{"compound": "Ca2MnVO5", "space_group": "Ima2", "method": "r²SCAN", "magnetic moment per atom [μB/atom]": 0.7}
{"compound": "tetragonal rutile vanadium dioxide", "method": "HSE03", "magnetic moment per atom [μB/atom]": 0.3}
{"compound": "La2CoNi", "space_group": "R3m, No. 160", "system": "pressure: 6 GPa", "method": "PBE", "theoretical E_gap [eV]": 0.0}
{"compound": "Ti5CN4", "space_group": "Immm, No. 71", "system": "-2.4% axial strain in the [001] direction", "method": "GFN1-xTB (tight binding)", "average volume per atom [Å³ per atom]": 9}
{"compound": "CuAuSn", "space_group": "I4/mmm, No. 139", "system": "-4.5% (110) biaxial strain", "method": "PBE+D3(BJ)", "theoretical E_gap [eV]": 0.0}
{"compound": "ordered MoS0.5Se1.5", "system": "2D slab, uniaxial strain εyy = +1%, y in-plane and ⊥ shortest lattice vector", "method": "HSEsol", "theoretical direct band gap [eV]": 2.094}
{"compound": "Al3ScN4", "space_group": "P-43m", "system": "-0.8% uniaxial strain along [110]", "method": "PBE", "average volume per atom [Å³ per atom]": 12}
{"compound": "ordered Ba0.5Sr0.5Ti0.5Zr0.5O3", "space_group": "F-43m, No. 216", "method": "PBEsol", "a [Å]": 8.089, "density [g/cm³]": 5.772, "⟨dNN⟩ [Å]": 2.155, "shortest Sr–neighbor distance in the first coordination shell [Å]": 2.861, "maximum first-shell bond length around strontium [Å]": 2.861}
{"compound": "Hf2ZrGeO8", "space_group": "Cm, No. 8", "method": "PBE", "theoretical direct band gap [eV]": 2.892}
{"compound": "Ba2PbSnH8", "space_group": "P4mm, No. 99", "method": "PBE+D3(BJ)", "density [g/cm³]": 5.388, "⟨dNN⟩ [Å]": 2.260, "a [Å]": 4.259, "c-axis length [Å]": 10.34, "first-shell ⟨d⟩ at the H site [Å]": 2.357}
{"compound": "MgZnO2", "space_group": "P3m1", "system": "P3m1 order with 50% unlike pairs", "method": "SCAN", "theoretical E_gap [eV]": 2.1, "measured": "Mg0.5Zn0.5O (alloy): band gap 4.5 eV (film)"}
{"compound": "Se", "space_group": "P3121", "system": "+0.75% biaxial strain in the (0001) plane", "method": "SCAN", "hole effective mass (harmonic mean over directions) [m0]": 0.258, "measured": "unstrained Se (trigonal, P3121): hole mass 1.4 m_e (density-of-states)"}
{"compound": "platinum", "system": "pressure: 4.5 GPa", "method": "PBEsol", "average volume per atom [Å³ per atom]": 15, "measured": "Pt (Fm-3m) at ambient pressure: volume 15.09 Å³/atom (diffraction)"}
{"compound": "ThCu2Sn2", "space_group": "P4/nmm, No. 129", "system": "+1% (001) biaxial strain", "method": "r²SCAN", "ΔE vs. the undeformed cell [meV per atom]": 1.007, "⟨σ∥⟩ (tension positive) [GPa]": 0.814}
{"compound": "ordered LiMnP0.25As0.75", "space_group": "P4mm, No. 99", "method": "PET-OMat-S (machine-learned potential)", "bulk modulus B [GPa]": 65}
{"compound": "SiO2", "space_group": "C2221", "method": "r²SCAN", "a [Å]": 4.942, "lattice constant b [Å]": 8.844, "c-axis length [Å]": 8.206, "density [g/cm³]": 2.225, "⟨dNN⟩ [Å]": 1.607, "shortest O–neighbor distance in the first coordination shell [Å]": 1.602, "measured": "a = 5.034, b = 8.755, c = 8.212 Å (diffraction, on the paper's own axes), density 2.26 g/cm³ (α-tridymite)"}
{"compound": "Ga4AlBP6", "space_group": "Cm", "method": "MACE-MPA-0 (machine-learned potential)", "bulk modulus B [GPa]": 82}
{"compound": "AgInIr4O8", "space_group": "F-43m, No. 216", "method": "SevenNet-0 (machine-learned potential)", "lowest optical phonon frequency at Γ (imaginary shown as negative) [1/cm]": 34.29}
{"compound": "B4AlNP4", "space_group": "R3m", "method": "PET-OMat-S (machine-learned potential)", "bulk modulus B [GPa]": 155}
{"compound": "LaYAl2O6", "space_group": "Imm2, No. 44", "method": "r²SCAN", "lowest optical phonon frequency at Γ (imaginary shown as negative) [1/cm]": 28.89}
{"compound": "ordered Cd0.5Zn0.5O", "space_group": "P3m1, No. 156", "method": "PBEsol", "average volume per atom [Å³ per atom]": 14}
{"compound": "BaCuSnO4", "space_group": "I4mm, No. 107", "method": "PBEsol", "a [Å]": 3.819, "c-axis length [Å]": 13.02, "density [g/cm³]": 6.708, "⟨dNN⟩ [Å]": 2.106, "shortest O–neighbor distance in the first coordination shell [Å]": 1.910, "maximum first-shell bond length around oxygen [Å]": 2.140}
{"compound": "monoclinic lithium zirconate", "space_group": "C2/c, No. 15", "system": "-3% (001) biaxial strain", "method": "PBE", "average volume per atom [Å³ per atom]": 10}
{"compound": "CaZrGe2Si2", "space_group": "Imm2, No. 44", "method": "PBE", "a [Å]": 3.783, "lattice constant b [Å]": 3.817, "c-axis length [Å]": 16.91, "density [g/cm³]": 4.526, "⟨dNN⟩ [Å]": 2.592}